| formula | symmetry | case | method | remark | volume [Å³ per atom] | lab value |
|---|---|---|---|---|---|---|
| YInSc₂O₆ | R32 | at 4 GPa | PET-OMat-S (machine-learned potential) | - | 12.4 | - |
| Cu₂InGaO₄ | P-6m2 | +0.75% uniaxial strain along [0001] | PBE | - | 12.8 | - |
| Pt₃Fe | C2/m | - | PBEsol | - | 14.3 | Pt3Fe (Pm-3m): volume 14.42 Å³/atom (diffraction) |
| SiGe | Pmma | - | PBEsol | - | 21.7 | - |
| Ti₃W₃Ir₂ | Pmm2 | - | MACE-MPA-0 (machine-learned potential) | - | 15.4 | - |
| MgCdPb₂O₄ | I4mm | +0.8% biaxial strain in the (001) plane | rVV10 | - | 18.4 | - |
| LaAgOS | P3m1 | at 1.5 GPa | LAK | doubtful: this method may have relaxed the cell to another structure than the given one | 22.6 | LaAgOS (P4/nmm) at ambient pressure: volume 18.53 Å³/atom (diffraction) |
| Hf₃SnO₈ | P-43m | at 5 GPa | LDA | - | 10.4 | - |
| rutile GeO₂ | P4₂/mnm | - | PET-OMat-S (machine-learned potential) | - | 9.8 | volume 9.22 Å³/atom (diffraction) |
| W3Mo2C5 | Cm | -0.75% biaxial strain in the (100) plane | PBEsol | - | 10.2 | - |
| InAlPAs | P3m1 | - | r2SCAN | - | 24.3 | - |
| Sc₃In₂AlN₆ | C2/m | -1.5% biaxial strain in the (001) plane | PET-OMat-S (machine-learned potential) | - | 11.3 | - |
| cubic perovskite SrVO₃ | - | - | PET-OMat-S (machine-learned potential) | - | 12.0 | volume 11.33 Å³/atom (diffraction) |
| TlGaSeTe | P4mm | - | PBEsol | - | 25.3 | - |
| Ni₈GeSi₇ | Pm | - | MACE-MPA-0 (machine-learned potential) | - | 12.3 | - |
| Cu₂F₃ | R-3c | - | PBEsol | - | 11.5 | - |
| Fe₃CoPt₃Ni₅ | Pmm2 | +1% biaxial strain in the (001) plane | PET-OMat-S (machine-learned potential) | - | 12.5 | - |
| SrBaHf₂O₆ | Fm-3m | - | PBEsol | - | 14.0 | - |
| GaSc₃O₆ | R3 | +0.5% biaxial strain in the (0001) plane | PBEsol | - | 11.2 | - |
| wurtzite AlSb | P6₃mc | - | PBE | - | 30.1 | AlSb (F-43m): volume 28.86 Å³/atom (diffraction) |
| NbC | P-6m2 | - | PET-MAD-S 1.6 (machine-learned potential) | - | 11.7 | NbC (Fm-3m): volume 11.16 Å³/atom (diffraction) |
| HfTiN₂O | Cm | - | PBEsol | - | 10.7 | - |
| MnGaAl₃O₇ | Cmme | - | PBE+U | - | 12.4 | - |
| TiNb | I4₁/amd | - | PBEsol | - | 16.9 | - |
| Ge3Ga2Te6 | R3m | -2% biaxial strain in the (0001) plane | vdW-DF-cx | - | 27.1 | - |
| layered LiCoO₂ | - | -1% biaxial strain in the (11-20) plane | PBEsol | - | 7.8 | unstrained LiCoO2 (R-3m): volume 8.04 Å³/atom (298 K, diffraction) |
| MgZn2O3 | P3m1 | +0.75% biaxial strain in the (10-10) plane | PET-OMat-S (machine-learned potential) | - | 12.4 | - |
| BiNbSe₄ | Cmmm | - | PBEsol | - | 27.5 | - |
| Nb₃ZrO₈ | Cmmm | +3.6% biaxial strain in the (010) plane | r2SCAN | - | 10.9 | - |
| Au₃NbSe₄ | P-43m | - | PBE+D3(BJ)-ATM | - | 27.1 | - |
| TaNbN₂ | P-6m2 | - | LDA | - | 10.4 | - |
| cubic perovskite PbTiO₃ | - | - | PBE | - | 12.5 | PbTiO3 (P4mm): volume 12.68 Å³/atom (298 K, diffraction) |